Computed values

r2SCAN predicts that substitutional P on the Sn site (P_Sn) in Nb-Fe-Pt-Sn compound Nb2FePtSn2 (Fdd2) (1-in-8 replacement) has a unit-cell parameter a of 8.599 Å, a b-axis lattice constant of 8.607 Å, a unit-cell parameter c of 12.03 Å, an average nearest-neighbor distance at the 10-coordinate dopant site of 2.778 Å and an atomic volume change ΔΩ/Ω0 of -1.895 %. PBEsol gives substitutional Lu on the Ho site (Lu_Ho) in Ho2CN2O2 (P-3m1) (1-in-8 replacement) a unit-cell parameter a of 3.674 Å, a unit-cell parameter c of 8.088 Å, an average nearest-neighbor distance at the 7-coordinate dopant site of 2.326 Å and an atomic volume change ΔΩ/Ω0 of -0.560 %. r2SCAN predicts that Zr3Ti3GaSb2 (P-62m) has a unit-cell parameter a of 7.254 Å and a unit-cell parameter c of 3.933 Å. PBEsol gives the Cr-Ir compound Cr5Ir (P4/mmm) a unit-cell parameter a of 2.817 Å and a unit-cell parameter c of 8.836 Å. r2SCAN predicts that the lanthanum platinum hafnium germanide La2Pt3HfGe4 (C222) has a unit-cell parameter a of 6.106 Å, a b-axis lattice constant of 6.108 Å and a unit-cell parameter c of 10.85 Å. r2SCAN gives ordered In0.25Ga0.75P0.75As0.25 (Cm) a unit-cell parameter a of 7.940 Å, a b-axis lattice constant of 15.87 Å and a unit-cell parameter c of 5.623 Å. r2SCAN gives ordered Mg0.25Hg0.75Se (I-42m) a unit-cell parameter a of 6.131 Å and a unit-cell parameter c of 12.23 Å. r2SCAN gives substitutional Zn on the Fe site (Zn_Fe) in cryolite-type sodium hexafluoroferrate (1-in-4 replacement) a unit-cell parameter a of 5.438 Å, a b-axis lattice constant of 5.721 Å, a unit-cell parameter c of 9.615 Å, an average nearest-neighbor distance at the 6-coordinate dopant site of 2.000 Å and an atomic volume change ΔΩ/Ω0 of 0.006 %. HSE06+D3 gives KN2O2SF5 (P21/m) a unit-cell parameter a of 5.187 Å, a b-axis lattice constant of 5.467 Å and a unit-cell parameter c of 10.55 Å. r2SCAN gives substitutional Co on the Pd site (Co_Pd) (next to 4 Pd and 8 V) in V-Pd compound V2Pd3 (I4/mmm) (1-in-15 replacement) a unit-cell parameter a of 2.684 Å, a unit-cell parameter c of 19.27 Å, an average nearest-neighbor distance at the 12-coordinate dopant site of 2.633 Å and an atomic volume change ΔΩ/Ω0 of -1.373 %. Experimentally, La2Si2O7 (P-1) has a = 6.811, b = 6.866, c = 12.502 Å (single crystal, single-crystal diffraction, on the paper's own axes). HSE06 predicts that H-type lanthanum disilicate (P-1) has a unit-cell parameter a of 6.824 Å, a b-axis lattice constant of 6.897 Å and a unit-cell parameter c of 12.53 Å. r2SCAN gives MgY3Pd2CuAl2 (Amm2) a unit-cell parameter a of 3.981 Å, a b-axis lattice constant of 12.46 Å, a unit-cell parameter c of 7.318 Å, a density of 5.686 g/cc, an average nearest-neighbor distance of 2.737 Å and a minimum nearest-neighbour distance of 2.576 Å.